Simulation summary

TiVGe4 in F222, -1.6% biaxial strain in the (001) plane by RPBE => electronic DOS in a window of about ±0.2 eV centered on the Fermi energy 0.387 states/eV per atom
manganese thiophosphate in C2/m, +1.5% [010] uniaxial strain by r2SCAN => largest atomic spin magnetic moment 4.362 μB; vs measured: unstrained MnPS3 (C2/m): ordered moment = 4.43 μB (for Mn, by neutron diffraction)
Sb4AlGaN6 in Cm by PBE => theoretical band gap 1.15 eV
Mn2AlC2 in Cmmm by PBE => electronic DOS in a window of about ±0.2 eV centered on the Fermi energy 0.680 states/eV per atom, spin polarization around the Fermi energy -5.31 %, largest atomic spin magnetic moment 0.393 μB
ZrSi2N4 in Pm, -1% [100] uniaxial strain by PBE => mean atomic volume 12.4 Å3/atom
SnSiGe2 in Fmm2, biaxially strained by +3% in the (001) plane, cell otherwise fixed by PBEsol => avg. NN distance rNN 2.501 angstrom, distance from silicon to the closest atom in its first coordination shell 2.463 angstrom, largest Si–ligand distance in the first coordination shell 2.613 angstrom
TiIrPd2Si4 in Pm, ε_biax = -1% in the (001) plane by r2SCAN => electronic DOS in a window of about ±0.2 eV centered on the Fermi energy 0.245 states/eV per atom
Cd6S3Se2Te in P4/mmm by PBEsol (remark: doubtful: it includes the strain energy of another functional's geometry) => heat of formation -0.46 eV per atom
La2Cu2ZnSn in Pc by PBEsol => mean atomic volume 22.0 Å3/atom
PrVGe3 in P63/mmc by PBE (remark: 4f levels left out) => theoretical E_CBM − E_VBM over the mesh k-points only (may exceed the true Eg, taken as 0 if below 0.1 eV) 0.00 eV
Cd3SSe2 in Immm by PET-MAD-S 1.6 (machine-learned potential) => polycrystalline shear modulus in the Voigt-Reuss-Hill approximation 32.40 GPa, VRH Young's modulus 84.11 GPa, Hill-averaged Poisson ratio 0.298, longitudinal wave velocity of the polycrystalline aggregate 4.120 km s⁻¹, polycrystalline shear wave velocity 2.210 km s⁻¹, elastic-constant Debye temperature TD 262.2 K
InPN2 in P3m1, using the InBN2 cell parameters by PBEsol => electronic DOS in a window of about ±0.2 eV centered on the Fermi energy 0.431 states/eV per atom, mean magnitude of the group velocity on the Fermi surface 3.304 10⁵ m/s
In2Si2O7 in C2/m, at 6 GPa by PBEsol => theoretical lowest direct band-gap energy E_dir 3.110 eV
RuNiAl2 in Pmmm, P4/mmm ordering, 33% unlike pairs by vdW-DF-cx => theoretical band gap 0.00 eV
Pb2ZrSnO6 in Pmm2, ε_biax = -1% in the (001) plane by PET-OMAD-S (machine-learned potential) => mean atomic volume 13.9 Å3/atom
WCl6 in Im-3m by GW (G₀W₀@PBE) => theoretical lowest direct band-gap energy E_dir 4.063 eV